Computed values

HfMoN₂ (C2/m, No. 12); SevenNet-l3i5 (machine-learned potential); mean atomic volume: 11 Å³ per atom
wurtzite AlSb (P6₃mc, No. 186); r2SCAN; mean atomic volume: 30 Å³ per atom; vs experiment: AlSb (F-43m): volume 28.86 Å³/atom (diffraction)
rock-salt RbBr (Fm3̄m, No. 225); optB88-vdW; mean atomic volume: 41 Å³ per atom; vs experiment: volume 40.65 Å³/atom (diffraction)
Sr2CaF6 (Immm); PET-MAD-S 1.6 (machine-learned potential); mean atomic volume: 15 Å³ per atom